{"formula": "tetragonal iridium gallium boride Ir2GaB2", "sg": "I4/mmm", "xc": "DFT-PBE", "mean atomic volume [Å³ per atom]": 12}
{"formula": "trigonal Ag2MnTeO6", "sg": "P-31c", "xc": "r2SCAN+U", "mean atomic volume [Å³ per atom]": 13}
{"formula": "monoclinic lithium aluminum tantalum oxide Li7AlTa2O10", "sg": "C2", "xc": "DFT-r2SCAN", "mean atomic volume [Å³ per atom]": 9}
{"formula": "orthorhombic Ca-Cu compound CaCu2", "sg": "Imma", "xc": "DFT-PBE", "mean atomic volume [Å³ per atom]": 19}
{"formula": "half-Heusler MgCuSb", "xc": "DFT-r2SCAN", "mean atomic volume [Å³ per atom]": 20, "experimental value": "volume = 19.55 Å³/atom (diffraction)"}
{"formula": "BaInGeH", "sg": "P63mc", "xc": "r2SCAN+rVV10", "mean atomic volume [Å³ per atom]": 25}
{"formula": "orthorhombic praseodymium palladium germanide Pr2Pd3Ge5", "sg": "Ibam", "xc": "DFT-r2SCAN", "mean atomic volume [Å³ per atom]": 19}
{"formula": "tetragonal lanthanum protactinium oxide LaPaO4", "sg": "P4/mmm", "xc": "r2SCAN+rVV10", "mean atomic volume [Å³ per atom]": 14}
{"formula": "rhombohedral lutetium indium oxide LuInO3", "sg": "R-3", "xc": "DFT-PBEsol", "mean atomic volume [Å³ per atom]": 13}
{"formula": "tetragonal Rb5TeCl3", "sg": "P4/mmm", "xc": "r2SCAN+rVV10", "mean atomic volume [Å³ per atom]": 36}
{"formula": "zeta-Fe2N-type tungsten hemicarbide", "xc": "DFT-r2SCAN", "mean atomic volume [Å³ per atom]": 12}
{"formula": "cubic lutetium rhodium antimonide LuRh2Sb", "sg": "Fm-3m", "xc": "DFT-r2SCAN", "mean atomic volume [Å³ per atom]": 17}